ScNbH₄ (P4/mmm) | r²SCAN | magnetic moment: 0.00 Bohr magnetons per atom
ScMgPt₂ (Fm-3m), wavelength: 633, thickness: 10 | PBEsol, for the best-conducting or the mean polarisation (remark: above a zero of ε1 at 2.69 eV that is too damped to count) | energy ħω_pl of the lowest plasma resonance (highest-conductivity or mean polarisation): 11.38 eV
tetragonal titanium(II) hydride, element: H | PBEsol, harmonic | PBEsol frequency of the lowest zone-center optical mode (imaginary given as negative): 1144 cm⁻¹ | ω_max(Γ) (PBEsol, no NAC): 1372 cm⁻¹ | PBEsol-calculated frequency of the lowest-lying cell-doubling phonon (negative for an unstable mode): 171 cm⁻¹ | most negative phonon frequency (PBEsol, 0 if no imaginary modes): 0 cm⁻¹ | upper edge of the PBEsol phonon spectrum: 1399 cm⁻¹ | ⟨ω_ph⟩ from PBEsol: 922 cm⁻¹
Hf₂TcIr (Fm-3m) | GGA-PBEsol | square-wire resistivity ρ (w = 8 nm, T = 300 K): 34.5 micro-ohm cm
Na2ZnTe2 (Ibam) | HSE | calculated bandgap: 2.42 eV
thallium indium sulfide-III | r²SCAN | electron density-of-states effective mass: 0.51 m0 | effective electron mass m_n* in the direction of lowest mass: 0.31 m0 | electron effective mass in the heaviest direction: 0.33 m0 | splitting between the lowest and next conduction bands at the conduction band minimum: 1.28 eV | DOS effective mass m_d* for holes: 1.12 m0 | minimum eigenvalue of the hole effective-mass tensor: 0.16 m0
BiInTe3 (R3m) | r²SCAN | high-frequency dielectric constant ε_∞ (r2SCAN): 19.39
LiSrBi₂Br (I4/mmm) | r2SCAN+rVV10 | magnetic moment: 0.00 Bohr magnetons per atom
LaOsPtSi2 (I-4m2) | r2SCAN+rVV10 | magnetic moment: 0.00 Bohr magnetons per atom
K₂TlTe₆ (Imm2) | r2SCAN+rVV10 | solar-weighted absorptance of a planar surface: 45 % | −ε′/ε″ (633 nm): 1.48 | reflectance R at λ = 633 nm: 60 % | luminous transmittance in daylight (10 nm film): 55 % | 633 nm reflectivity contrast between light polarizations: 64 points
NaLiMoO₄ (Imma) | GGA-PBEsol | static k value: 21.9
2H-CdI2 (P-3m1) | r2SCAN+D4 | ρ: 5.53 g cm⁻³ | formation energy with respect to competing phases: -80 meV per atom [lab value: density 5.67 g/cm³ (α (C6))]
RbBaP (Pnma) | r2SCAN+rVV10 | magnetic moment: 0.00 Bohr magnetons per atom
ytterbium dibromide (Pbcn), temperature: 300 | Boltzmann equation in PET-OMat, on a structure that the potential relaxed and DFT didn't | isotropic average of the lattice thermal conductivity κ_l at 300 K from MLP-based BTE calculations: 0.35 W/m·K | BTE-calculated κ_latt in the direction of easiest heat flow at 300 K (ML interatomic potential): 0.43 W/m·K | smallest eigenvalue of κ_lat (ML potential, phonon BTE, T = 300 K): 0.26 W/m·K | max/min LTC anisotropy at 300 K (MLIP-BTE): 1.70 | average lattice thermal conductivity without isotope scattering at 300 K from the Boltzmann transport equation with a machine-learned interatomic potential: 0.36 W/m·K | average phonon linewidth-to-frequency ratio at 300 K from the Boltzmann transport equation with a machine-learned interatomic potential: 7.2 %
Na₂PbS₂ (P-3m1) | r2SCAN+rVV10, with polar phonons by Feynman's polaron | effective mass of the large electron polaron: 0.511 m0 | phonon-renormalized hole mass (Fröhlich polaron): 2.137 m0
KLiTe (P4/nmm) | HSE | volume per atom: 30.0 Å³ per atom [lab value: volume 30.12 Å³/atom (diffraction)]